Calculated properties

We ran PBE on the ordered Ta0.8Nb0.2C (100) surface [No. 12] (9.1 Å thick layer) and found that its vacuum work function is 4.19 eV. We ran PBEsol on Al2NP [P3m1] and found that its unit cell dimension a is 3.462 Å, its lattice parameter c is 5.783 Å, its volumetric mass density is 2.737 g cm⁻³, its nearest-neighbor distance averaged over all atoms is 2.029 Å and its mean nearest-neighbour (NN) distance of phosphorus for a coordination number of 4 is 2.281 Å. When the Ca3Au (100) surface [No. 62] (7.8 Å thick layer) is calculated with r²SCAN (remark: doubtful), the DOS within ~0.2 eV of EF is 0.694 states/eV per atom. When ordered HgSe0.8Te0.2 [No. 119] is calculated with PBEsol, the compression modulus is 49 GPa. We ran PBE on SiGe3C2O2S2 [P1] and found that its electron band mass is 0.44 mₑ. We ran LDA on the ω-titanium (0001) surface (9.3 Å thick layer) (remark: doubtful: it includes the strain energy of another functional's geometry) and found that its specific surface energy is 2.17 J/m2. Experimentally, Ti (phase not stated) has a mean surface energy of 1.69 J/m² (at the melting point). We ran PBE on Mg2Zn2Si4P5N3 [No. 1] and found that its electron band mass is 0.28 mₑ. We ran PBE on ScTaPt2 [No. 38] (remark: doubtful: it includes the strain energy of another functional's geometry) and found that its E_f is -0.89 eV per atom. We ran SevenNet-l3i5+D3(BJ) (machine-learned potential) on a sheet of HfSSe [C2/m] (2 layers) and found that its energy of cleavage is 0.41 J/m2. We ran LDA on Si substituting for B in a sheet of BN (1 in 16) (remark: doubtful) and found that its IP is 4.59 eV. When a freestanding sheet of ordered W0.5Mo0.5Te2 [No. 59] (number of layers: 2) is calculated with HSE06@PBE, the electron affinity is 3.40 eV. When the RuFe2Ni (110) surface [No. 123] (6.3 Å thick layer) is calculated with AM05, the DOS within ~0.2 eV of EF is 1.711 states/eV per atom, the DOS spin polarization near EF is -12.57 % and the largest atomic spin magnetic moment is 3.012 Bohr magnetons. We ran HSE06@PBE on ordered CdS0.4Se0.4Te0.2 [No. 119] and found that its calculated widest band gap in the vicinity of the Fermi level is 1.237 eV and its calculated energy of the lowest unoccupied state relative to the highest occupied state is 1.237 eV. When tetragonal CrB [I41/amd] is calculated with r²SCAN, the DOS within ~0.4 eV of EF is 0.585 states/eV per atom. We ran PBEsol on Ti(Ta) in ordered LiTa0.5Nb0.5O3 [No. 146] (1-in-4 replacement) (remark: doubtful) and found that its net spin magnetization integrated over the cell is 0.999 Bohr magnetons and its largest atomic spin magnetic moment is 0.138 Bohr magnetons. We ran PET-MAD-S 1.6 (machine-learned potential) on cotunnite-type barium hydride and found that its V/N is 18.4 Å3/atom. Experiment gives BaH2 (Pnma) a volume of 18.54 Å³/atom (diffraction). When the ordered CoP0.5As0.5 (010) surface [No. 31] (5.2 Å thick layer) is calculated with PBE (remark: doubtful: it includes the strain energy of another functional's geometry), the specific surface energy is 1.70 J/m2. When the (11-20) surface of ZrTiN2 [P-6m2] (6.1 Å film) is calculated with PBE, the vacuum work function is 3.40 eV. We ran MACE-MPA-0 (machine-learned potential) on Co2CuAl [No. 15] (remark: without LO-TO splitting) and found that its maximum zone-center phonon frequency (no LO-TO splitting) is 370 cm^-1. When a (11-20) thin film of MoP (molybdenum phosphide) (thickness ≈ 10 Å) is calculated with PBE, the DOS within ~0.2 eV of EF is 0.899 states/eV per atom. We ran PBE+D3(BJ) on As(Te) in a sheet of TlGaSeTe (with 25% arsenic) and found that its DOS within ~0.4 eV of EF is 0.147 states/eV per atom. When a (100) thin film of ZrO2 (zirconia) (thickness ≈ 10 Å) is calculated with PBEsol, the unit cell dimension a is 3.579 Å, the b-axis length is 5.051 Å, the nearest-neighbor distance averaged over all atoms is 2.028 Å and the thickness excluding van der Waals radii is 9.788 Å. When the (010) surface of SiGe2N4 [P21/m] (7.6 Å film) is calculated with PBEsol, the IP is 5.94 eV. When the (001) surface plane of Si (silicon) (H-terminated 10.9 Å slab) is calculated with PBEsol, the electron affinity is 3.90 eV. We ran PBEsol on the ordered W0.5Mo0.5 (001) surface [No. 74] (17.8 Å thick layer) and found that its specific surface energy is 3.34 J/m2. We ran r2SCAN+rVV10 on Zn(Si)[0] in ZnSiO3 (zinc metasilicate) [No. 12] (30-atom supercell, referenced to the pure elements) (remark: doubtful: it includes the strain energy of another functional's geometry) and found that its defect formation energy is 7.96 eV. When the rutile titanium dioxide (100) surface [No. 136] (7.0 Å thick layer) is calculated with PBE, the IP is 7.76 eV. Experiment gives TiO2 (P42/mnm) an ionisation energy of 7.57 eV (single crystal, (001) face, UPS work function plus XPS valence-band edge). When ordered Zn0.6Cd0.4S0.8Se0.2 [No. 8] is calculated with PET-MAD-S 1.6 (machine-learned potential), the V/N is 22.3 Å3/atom. When ordered CdSe0.75S0.25 [No. 221] is calculated with PBE, the DOS within ~0.4 eV of EF is 0.142 states/eV per atom. We ran PBE on ordered Hg0.5Zn0.5S [No. 156] and found that its unit cell dimension a is 4.024 Å and its lattice parameter c is 20.08 Å. We ran HSE03 on the BiSb3S2Te4 (010) surface [No. 8] (8.3 Å thick layer) and found that its calculated minimum direct band gap is 1.375 eV. When Hf(Zr) in Zr3Ti2Si3 [No. 193] (1-in-12 replacement) is calculated with PBE, the DOS within ~0.4 eV of EF is 0.602 states/eV per atom.